DFT results

Formula  Space group  Case  Functional  Remark  Result  observed
Ge2SnS2Se  P3m1  -  r2SCAN  doubtful: it relaxed to a cell whose proportions differ from the given one's by over 8%  hole mass (harmonic mean over directions) 0.357 m_e; shear modulus (Hill average) 16.40 GPa; Young's modulus (Hill average) 40.78 GPa; elastic constant C11 85.55 GPa; elastic constant C12 27.20 GPa  -
Mg2Pb3S5  R-3m  -  r2SCAN+rVV10  -  electron effective mass 0.36 m_e  -
Fr4ZnSb2  R-3m  -  r2SCAN  without LO-TO splitting  highest zone-center phonon 277 cm-1  -
InAl7N5AsP2  Pm  ε_[010] = -2%, uniaxial  r2SCAN  -  longest distance from P to its first shell of neighbours 2.394 Å  -
Pb2SiS4  Ama2  -  GLLB-SC  -  electron effective mass 1.07 m_e  -
CdHg2Zn2Se5  R3m  +3.6% biaxial strain in the (0001) plane  r2SCAN+D4  -  energy relative to the unstrained cell 18.49 meV/atom; mean in-plane stress, positive in tension 3.045 GPa  -
CuAlTe2  I-42d  -  optB88-vdW  -  calculated smallest direct gap 1.155 eV  band gap 2.06 eV (approximate)
HgBe4Se2Te3  R3m  -  TPSS  doubtful: it includes the strain energy of another functional's geometry  formation energy -0.36 eV/atom  -
TiNb3Al4  Pm  -  PET-OMAD-S (machine-learned potential)  -  formation energy -0.28 eV/atom  -
W3NbC2N2  Pmm2  -  PET-OMat-S (machine-learned potential)  -  formation energy -0.35 eV/atom  -
LuNbO4  Pban  -  PBEsol  -  lowest optical phonon at the zone centre (negative if imaginary) 83.65 cm⁻¹  -
Hf2TiAl  P4/mmm  -  SCAN+rVV10  -  density of states within about 0.2 eV of the Fermi level 0.815 states/eV per atom; mean Fermi velocity 2.457 10⁵ m/s  -
Sr2InRh3O8  R3m  -  SevenNet-l3i5 (machine-learned potential)  -  volume 14.5 Å³/atom  -
Ta2Pd  I4/mmm  -  PBEsol+DMFT  -  calculated band gap 0.00 eV  -
δ-NbN  -  -  HSE06  -  volume 10.5 Å³/atom  volume 10.57 Å³/atom (diffraction)
Ni3Sb  I4/mmm  -  vdW-DF-cx  -  volume 12.6 Å³/atom  Ni3Sb (Pmmn): volume 13.02 Å³/atom (diffraction)
CaGaN  P4/mmm  -  rev-vdW-DF2  -  formation energy -0.59 eV/atom  -
AgNiSn  P4/nmm  -  HSE06  -  density of states within about 0.2 eV of the Fermi level 0.440 states/eV per atom  -
L21 ZrCu2In  -  under an applied pressure of 8 GPa  PBEsol  -  density of states within about 0.2 eV of the Fermi level 0.312 states/eV per atom; mean Fermi velocity 7.139 10⁵ m/s; shear modulus (Hill average) 66.92 GPa; Young's modulus (Hill average) 177.3 GPa; elastic constant C11 221.3 GPa; elastic constant C12 142.1 GPa  -
PbMgSSe  R3m  -  PET-MAD-S 1.6 (machine-learned potential)  -  formation energy -1.09 eV/atom  -
CdMgO2  P63/mmc  -  HSE06  -  volume 15.9 Å³/atom  -
CdFe2SiP  I4mm  -  HISS  -  volume 13.0 Å³/atom  -
Cu2IrGa  P4/mmm  -  HSE03  -  calculated band gap 0.00 eV  -
BeMg3Te4  Cm  ε_[010] = -0.5%, uniaxial  SCAN+rVV10  -  energy relative to the unstrained cell 0.117 meV/atom; uniaxial stress, positive in tension -0.238 GPa  -
Zr2PtAl3  P3m1  -  BLYP  -  formation energy -0.33 eV/atom  -
Na2YBiO4  P2/m  -  LDA  -  electron effective mass 0.42 m_e  -
CdHg4SeTe4  R3m  +1.5% equibiaxial strain in (11-20)  r2SCAN  -  lowest optical phonon at the zone centre (negative if imaginary) 16.64 cm⁻¹  -
Cs4AuIBrCl  P2/m  -  PBEsol  -  formation energy -1.43 eV/atom  -
Ca4H7F  P-43m  -  r2SCAN  -  longitudinal speed of sound in a polycrystal 7.103 km/s; transverse speed of sound in a polycrystal 4.284 km/s; elastic Debye temperature 595.1 K  -
β1-Cu3Al  Fm-3m  ε_[111] = -0.75%, uniaxial  BLYP  -  lowest optical phonon at the zone centre (negative if imaginary) 136.7 cm⁻¹  -
Cs2LaBiSe4  P2/m  -  SG4  -  electron effective mass 0.32 m_e  -
Mg2ZnIn2Se6  P1  -  r2SCAN  -  bulk modulus 36 GPa  -